DFT results

We ran MACE-MPA-0+D3(BJ) (machine-learned potential) on monoclinic BiInSb2Se6 (Cm, no. 8) and found that its V/N is 26.4 Å³ per atom. When B1 AlN is calculated with PBEsol, the V/N is 8.3 Å³ per atom. When AlN (P63mc) is measured, the volume is 10.43 Å³/atom (diffraction). We ran PBEsol on tetragonal Ir2CuZn (P4mm, no. 99) and found that its V/N is 13.3 Å³ per atom. We ran r2SCAN on BaZrP2 (C2/m) and found that its V/N is 25.0 Å³ per atom. We ran PBEsol+D3(BJ) on K2InGaTe4 (I-4) (remark: doubtful: it relaxed to a cell whose proportions differ from the given one's by over 8%) and found that its V/N is 34.2 Å³ per atom. When HoFe3C2 (P6/mmm) is calculated with PET-OMat-S (machine-learned potential), the V/N is 10.2 Å³ per atom. When GaAl2As3 (Cm) is calculated with r2SCAN, the V/N is 22.8 Å³ per atom. When rhombohedral Rb2MoWBr12 (R-3m, no. 166) is calculated with BEEF-vdW, the V/N is 36.7 Å³ per atom. When orthorhombic Zr3TiW2Si4 (Amm2, no. 38) is calculated with PET-OMAD-S (machine-learned potential), the V/N is 16.1 Å³ per atom. When orthorhombic SrCa3FePtO8 (Amm2, no. 38) is calculated with CHGNet 0.3.0 (machine-learned potential), the V/N is 13.2 Å³ per atom. We ran r2SCAN on monoclinic LaPdAuSn2 (P2_1/m, no. 11) and found that its V/N is 23.4 Å³ per atom. When orthorhombic Ca6Zn5Ga (Cmmm, no. 65) is calculated with r2SCAN, the V/N is 24.4 Å³ per atom. We ran PBEsol on monoclinic BaCoTaO5 (C2/c, no. 15) and found that its V/N is 14.3 Å³ per atom. We ran PBEsol on tetragonal Ba2Al2P2O (I4/mmm, no. 139) and found that its V/N is 23.6 Å³ per atom. We ran r2SCAN on trigonal La3As2S (P-3m1, no. 164) and found that its V/N is 28.4 Å³ per atom. We ran r2SCAN on cubic Cu3N and found that its V/N is 13.7 Å³ per atom. In experiments on it, the volume is 13.87 Å³/atom (diffraction). We ran r2SCAN on tetragonal AuHf (P4/nmm, no. 129) and found that its V/N is 19.2 Å³ per atom. We ran MACE-MPA-0 (machine-learned potential) on cubic V12IrRh3 (Fm-3, no. 202) and found that its V/N is 13.4 Å³ per atom. When orthorhombic LaCo2AsN (Cmcm, no. 63) is calculated with PET-OMat-S (machine-learned potential), the V/N is 14.6 Å³ per atom. We ran SCAN+rVV10 on ScIBr (P21/m) and found that its V/N is 30.1 Å³ per atom. We ran PBEsol on Hf2TiSnZn2N2 (Amm2) and found that its V/N is 14.6 Å³ per atom. When Sc2Si3 (Fdd2) is calculated with r2SCAN, the V/N is 16.5 Å³ per atom. We ran SOGGA on monoclinic Hf3Ti3Mo2N8 (P2/m, no. 10) and found that its V/N is 10.2 Å³ per atom. We ran PBEsol on Pb4SeTe3 (P-1) and found that its V/N is 31.9 Å³ per atom.